Crystal  Space group  System  Method  Remark  Result  measured
cubic Pb2ScNbO6  Fm-3m  -  HSE06  -  calculated bandgap 3.65 eV  Pb2ScNbO6 (alloy, Pm-3m): band gap = 3.2 eV (optical absorption edge)
Ta in the Cu matrix at −0.3 GPa and a temperature of 580 °C  -  -  PBEsol barriers and modes in the five-frequency model  positive pressure is hydrostatic tension  log base 10 of the solute diffusivity in square centimeters per second -13.69  -
orthorhombic Ba2 Cd1 Pt2  Immm  -  PBE  -  formation energy per atom -0.66 eV per atom  -
rhombohedral Bi1 I2 La2  R-3m  -  rev-vdW-DF2  -  formation energy per atom -1.32 eV per atom  -
Si: the Si(001) surface with 1 Cl, 1 Ge and 3 Si added, structure e44e27  -  -  Ours   (PBEsol)  -  energy relative to the starting structure -0.44 eV  -
monoclinic B2 Ba4 N4 O1  C2/m  -  r2SCAN  -  V/N 20.3 Å³ per atom  B2 Ba4 N4 O1 (Cmce): volume = 19.11 Å³/atom (diffraction)
orthorhombic Lu3 Pt6 Zr7  Amm2  -  r2SCAN  -  magnetic moment 0.00 Bohr magnetons per atom  -
Pt3In-coated rhenium (0001) at 250 °C under a strain of +2%  -  -  RPBE harmonic vibrations  -  ν(M–CO) of atop CO 427 1/cm; stretching frequency ν(C–O) for top-site CO 2037 1/cm  -
cubic Ni2 O7 Y2  Fd-3m  -  r2SCAN  -  magnetic moment 0.00 Bohr magnetons per atom  -
cubic B6 Co23 (111)  Fm-3m  -  learned potential, on a structure that it relaxed and DFT didn't  -  nitrogen adsorption energy predicted by a machine-learning interatomic potential on a structure optimised by the potential rather than by DFT -0.89 eV; oxygen adsorption energy predicted by a machine-learning interatomic potential on a structure optimised by the potential rather than by DFT -0.50 eV; adsorption energy of N relative to that of O from a machine-learned potential, on a structure relaxed with that potential rather than DFT -0.39 eV  -
orthorhombic Ge1 Li2 S3  Cmc21  -  r2SCAN+rVV10  -  calculated density 2.51 g/cm^3; decomposition energy ΔE_d (compound minus competing phases) -19 meV/atom; cohesive energy E_c 3.78 eV per atom  -
AlSbO4  Pnc2  (102) surface  r2SCAN+rVV10  -  γ_surf 1.79 J m⁻²  -
cubic Ca1 Pt1  Pm-3m  -  r2SCAN+rVV10  -  formation energy per atom -0.89 eV per atom  -
cubic Al1 Hf2 Re1 (100)  Fm-3m  -  r2SCAN+rVV10  -  γ_surf 2.68 J m⁻²  -
SiO2: α-quartz with 2 F and 2 H added, and 1 O removed, in charge state +2, structure 490cd2  -  -  r2SCAN  -  energy relative to the starting structure -1.32 eV  -
GaSe grown at 900 °C (anion share 1) with Cd at a doping level of 10^17.2 cm⁻³  -  -  Ours   (r2SCAN)  -  common logarithm of the number of holes per cubic centimeter 16.89; solid solubility as log10(atoms/cm³) 18.03; supersaturation in energy terms -0.257 eV  -